DFT results

Ti-Ta-Nb compound TiTaNb2 [P4mm, #99] / MACE-MPA-0 (machine-learned potential) / elastic constant C44 6.83 GPa / Poisson's ratio (Hill average) 0.456 / longitudinal speed of sound in a polycrystal 3.970 km/s / transverse speed of sound in a polycrystal 1.128 km/s / elastic Debye temperature 146.2 K
NaLi2P (sodium lithium phosphide) [Fm-3m, #225] / LDA / elastic constant C44 38.41 GPa / Poisson's ratio (Hill average) 0.201 / longitudinal speed of sound in a polycrystal 6.719 km/s / transverse speed of sound in a polycrystal 4.109 km/s / elastic Debye temperature 555.8 K
γ-titanium monoaluminide [P4/mmm, #123] / PET-OMAD-S (machine-learned potential) / elastic constant C44 109.6 GPa / Poisson's ratio (Hill average) 0.255 / longitudinal speed of sound in a polycrystal 6.952 km/s / transverse speed of sound in a polycrystal 3.987 km/s / elastic Debye temperature 525.7 K [measured: TiAl (γ, P4/mmm): Poisson's ratio = 0.238]
niobium monoarsenide [I41md, #109], P = 2.5 GPa / PBEsol / elastic constant C44 94.46 GPa / Poisson's ratio (Hill average) 0.278 / longitudinal speed of sound in a polycrystal 6.227 km/s / transverse speed of sound in a polycrystal 3.451 km/s / elastic Debye temperature 445.8 K [measured: NbAs (Weyl semimetal phase, I41md) at ambient pressure: Debye temperature = 450 K (single crystal, calorimetric, thermal relaxation calorimetry)]